First-principles data

According to PBE+D3(BJ), Hf3VS8 [#10] has a volume of 20.4 Å³ per atom.
According to GGA-PBE, Zr4AlCd [#187] has a volume of 21.6 Å³ per atom.
At the MEAM (force field) level, MnFeCo3Ni3 [#99] (under uniaxial strain of +1% in the [110] direction) shows a volume of 11.3 Å³ per atom.
At the MACE-MPA-0 (machine-learned potential) level, Ruddlesden–Popper Sr3Ru2O7 [#139] shows a volume of 13.5 Å³ per atom. As measured, it has a volume of 12.96 Å³/atom (diffraction).